Computed values

DFT (r2SCAN) run on SrCoGa6 [P4/mmm], (211) surface, no spin finished: work function = 3.60 eV
DFT (r2SCAN) run on (221)-oriented B2 nickel monoaluminide surface, spin-unpolarized finished: work function = 4.61 eV; vs experiment: NiAl (Pm-3m): work function = 4.8 eV (single crystal, (110) face)
DFT (r2SCAN) run on Hf2V3N5 [C2/m], (103) surface finished: work function = 2.75 eV
DFT (r2SCAN) run on (311)-oriented Fe6Al2C surface [#225] finished: work function = 4.44 eV
DFT (r2SCAN) run on (116)-oriented V6WRu surface [#139] finished: work function = 4.36 eV
r²SCAN+rVV10 run on (210)-oriented FeSi-type cobalt monosilicide surface, spin-unpolarized finished: work function = 4.94 eV; vs experiment: CoSi (P213): work function = 4.87 eV (polycrystal)
DFT (r2SCAN) run on (112)-oriented LaRu2SbN surface [#63] finished: work function = 3.73 eV
r²SCAN+rVV10 run on (010)-oriented AgMg3Pd(PO4)3 surface [#74] finished: work function = 6.53 eV
r²SCAN+D4 run on (100)-oriented rock salt lanthanum monoantimonide surface finished: work function = 3.87 eV
DFT (r2SCAN) run on (10-13)-oriented BaCuSi surface [#194] finished: work function = 2.52 eV
DFT (r2SCAN) run on Nb10Ge7 [P-31m], (11-20) surface finished: work function = 4.56 eV
DFT (r2SCAN) run on (100)-oriented rock salt holmium monosulfide surface finished: work function = 2.28 eV
DFT (r2SCAN) run on Mg3ZrS4 [P63/mmc], (10-10) surface finished: work function = 3.69 eV
DFT-PBEsol run on Hf5Si3N [P63/mcm], (0001) surface finished: work function = 3.49 eV
DFT (r2SCAN) run on FeNiP [P-62m], (10-10) surface finished: work function = 4.58 eV
r²SCAN+rVV10 run on (310)-oriented BaIr4Sb12 surface [#204] finished: work function = 4.38 eV
DFT (r2SCAN) run on (113)-oriented ordered TiGe0.5Si1.5 surface [#59] finished: work function = 4.47 eV
DFT (r2SCAN) run on (001)-oriented TlRh2O4 surface [#11] finished: work function = 4.03 eV
r²SCAN+rVV10 run on (0001)-oriented CeNi3 surface [#194], spin-unpolarized finished: work function = 3.50 eV
DFT (r2SCAN) run on ZrPt [P4/nmm], (111) surface finished: work function = 3.99 eV
DFT (r2SCAN) run on (10-11)-oriented Hf5Sn3 surface [#193] finished: work function = 3.75 eV
DFT (r2SCAN) run on Zr3Si [P42/n], (310) surface finished: work function = 3.40 eV
r²SCAN+rVV10 run on (110)-oriented KWO3 surface [#221] finished: work function = 3.69 eV
DFT (r2SCAN) run on (112)-oriented TaNi5Be2 surface [#123], spin-unpolarized finished: work function = 5.01 eV
DFT (r2SCAN) run on (0001)-oriented Ni2Ir11HgSn12Bi2 surface [#166], alternative slab cut, spin polarization off finished: work function = 4.24 eV
DFT (r2SCAN) run on (10-11)-oriented quicksilver surface [#166] finished: work function = 4.09 eV; vs experiment: Hg (solid, R-3m): work function = 4.49 eV (83 to 234 K, photoelectric threshold)
r²SCAN+rVV10 run on TbYB4 [P6/mmm], (11-23) surface finished: work function = 3.01 eV
DFT (r2SCAN) run on VMn [Pm-3m], (110) surface finished: work function = 4.51 eV
DFT (r2SCAN) run on (10-10)-oriented Ti4AlO2 surface [#194] finished: work function = 3.58 eV
DFT (r2SCAN) run on (011)-oriented orthorhombic PdSn surface finished: work function = 4.43 eV
DFT (r2SCAN) run on (021)-oriented PrPdGa2 surface [#63] finished: work function = 3.21 eV
DFT-PBEsol run on RbHf2N3 [P-3m1], (0001) surface finished: work function = 1.51 eV